Calculated properties

formula	symmetry	case	measured	method	remark	result
In6AlP5As2	R3m, #160	+3% biaxial strain in the (0001) plane, other dimensions held	-	GFN1-xTB (tight binding)	-	energy difference ΔE with respect to the unstrained lattice 19.36 meV atom⁻¹; average in-plane normal stress (+ tensile, − compressive) 3.743 GPa
SrPtSb	P-6m2, #187	+1.5% biaxial strain in the (0001) plane	-	r²SCAN	-	lowest q = 0 optical phonon frequency ν_opt (minus sign if imaginary) 78.79 cm-1
HfSn3S7Se	Pm, #6	+2% uniaxial strain along [100], other dimensions held	-	SevenNet-0+D3(BJ) (machine-learned potential)	-	energy difference ΔE with respect to the unstrained lattice 2.767 meV atom⁻¹; σ (uniaxial, tension positive) 1.949 GPa
ordered Ge1.5Si1.5N4	Pm, #6	-	-	HSE06@PBE	-	calculated band-gap energy 4.89 eV
TaNi3	I4/mmm, #139	on the lattice of TaPd3	-	rev-vdW-DF2	-	DOS within ~0.2 eV of EF 0.506 states/eV per atom; average electron speed at the Fermi level 3.605 10⁵ m/s; maximum atom-resolved spin moment 0.000 μ_B
CoSi2	I4/mmm	-	CoSi2 (Fm-3m): volume = 12.87 Å³/atom (diffraction)	r²SCAN	-	cell volume per atom 11.7 Å3/atom
B1 InN	-	started as Cmcm	InN (P63mc): volume = 15.39 Å³/atom (diffraction)	GGA-PBE	-	cell volume per atom 13.0 Å3/atom
1T-TiSe2	-	-	volume = 21.80 Å³/atom (diffraction)	PBE+D3(BJ)	-	cell volume per atom 20.5 Å3/atom
CoNi3Ge4	R3, #146	-	-	LDA	doubtful: it includes the strain energy of another functional's geometry	formation energy -0.15 eV atom⁻¹
BiNiO3	R3c, #161	+0.5% biaxial strain in the (0001) plane	-	PET-OMAD-S (machine-learned potential)	-	energy difference ΔE with respect to the unstrained lattice 0.490 meV atom⁻¹; average in-plane normal stress (+ tensile, − compressive) 1.443 GPa
AlB2-type CrB2	P6/mmm, #191	at 4 GPa	CrB2 (P6/mmm) at ambient pressure: density = 5.2 g/cm³ (ceramic, bulk density); CrB2 (hexagonal, P6/mmm) at ambient pressure: a = 2.969 Å	GGA-PBE	-	cell length a 2.946 Å; lattice constant c 3.010 Å; density ρ 5.402 g/cm3; mean NN distance 1.891 Å; minimum distance from Cr to its nearest neighbors 2.271 Å; d_max from Cr to its first coordination shell 2.271 Å
tetradymite-type Sb2SeTe2	R-3m, #166	-	-	PET-OMAD-S+D3(BJ) (machine-learned potential)	-	relative energy E_rel (reference: C2/m structure) -46.84 meV atom⁻¹
AcH2	Fm-3m, #225	-1.5% uniaxial strain along [111]	-	r2SCAN+rVV10	-	DOS within ~0.2 eV of EF 0.284 states/eV per atom; average electron speed at the Fermi level 6.024 10⁵ m/s; energy difference ΔE with respect to the unstrained lattice 1.456 meV atom⁻¹; σ (uniaxial, tension positive) -1.780 GPa
Ag2TaNbS6	P4/m	at 6 GPa	-	GGA-PBE	-	calculated band-gap energy 0.00 eV
ZnSnO3	R3c, #161	-1.2% biaxial strain in the (0001) plane	unstrained ZnSnO3 (R3c): band gap = 3.4 eV	PBE0@PBE	-	calculated band-gap energy 3.56 eV
Al6PAs3Sb2	P3m1, #156	-0.8% biaxial strain in the (10-10) plane	-	GGA-PBE	-	cell volume per atom 24.9 Å3/atom
BiSbTe3	Cm, #8	at 2 GPa	-	PBE+D3(BJ)	-	cell length a 15.16 Å; cell parameter along the b axis 4.227 Å; lattice constant c 9.408 Å; density ρ 7.872 g/cm3; mean NN distance 2.940 Å; minimum distance from Sb to its nearest neighbors 2.876 Å
LiCaGa	P-6m2, #187	-1.6% biaxial strain in the (0001) plane	-	GGA-PBEsol	-	cell volume per atom 22.0 Å3/atom
Co2NiCu	Imm2, #44	-	-	EAM (force field)	-	cell volume per atom 11.3 Å3/atom
wurtzite ZnS	-	+1.5% biaxial strain in the (10-10) plane, other dimensions held	unstrained ZnS (P63mc): electron mass = 0.28 m_e (experimental value quoted from Madelung's 1992 compilation)	SCAN	-	electron effective mass 0.19 m0
Cu4AlVO8	P2/m	-	-	GGA-PBE	-	density ρ 5.259 g/cm3; mean NN distance 1.907 Å; cell length a 5.555 Å; cell parameter along the b axis 2.857 Å; lattice constant c 9.263 Å; conventional unit-cell parameter β 98.80 deg
Mg2GeSiO6	R3, #146	+1% biaxial strain in the (0001) plane	-	HSE	-	calculated band-gap energy 6.27 eV
InGa2N3	Cm	-3% biaxial strain in the (001) plane	-	GFN1-xTB (tight binding)	-	energy difference ΔE with respect to the unstrained lattice 14.99 meV atom⁻¹; average in-plane normal stress (+ tensile, − compressive) -5.879 GPa
InPb4Te5	I4/mmm, #139	-1% uniaxial strain along [100]	-	r²SCAN	-	energy difference ΔE with respect to the unstrained lattice 0.490 meV atom⁻¹; σ (uniaxial, tension positive) -0.477 GPa
RuFe2Pd	P4/mmm	-0.75% biaxial strain in the (100) plane	-	GGA-PBEsol	not the ground state	DOS within ~0.2 eV of EF 1.598 states/eV per atom; degree of spin polarisation around EF -25.95 %; maximum atom-resolved spin moment 2.774 μ_B; energy difference ΔE with respect to the unstrained lattice 0.311 meV atom⁻¹; average in-plane normal stress (+ tensile, − compressive) -0.473 GPa
TaNbO5	Pm	-	-	HSEsol	-	calculated band-gap energy 3.43 eV
Ni2H	R-3m, #166	+1% uniaxial strain along [0001]	-	LDA	-	total magnetic moment per atom 0.12 Bohr magnetons per atom
As3In2GaSe6Te3	-	sheet, on the lattice of Sb3In2GaSe6Te3	-	HSE	-	calculated band-gap energy 1.22 eV
Ni3Sb	Pm-3m, #221	-	-	CHGNet 0.3.0 (machine-learned potential)	-	lowest q = 0 optical phonon frequency ν_opt (minus sign if imaginary) 87.99 cm-1
Re2O4Cl5	P1	-0.75% biaxial strain in the (001) plane	-	rev-vdW-DF2	-	calculated band-gap energy 0.55 eV
CoPd	P3m1, #156	+1.5% uniaxial strain along [1-100]	-	MACE-MPA-0 (machine-learned potential)	-	energy difference ΔE with respect to the unstrained lattice 1.798 meV atom⁻¹; σ (uniaxial, tension positive) 2.838 GPa
PbSe	F-43m	-	-	MACE-MPA-0 (machine-learned potential)	doubtful: the cell is unstable against strain in DFT	second-order elastic constant C11 43.09 GPa; second-order elastic constant C12 35.31 GPa; second-order elastic constant C44 0.28 GPa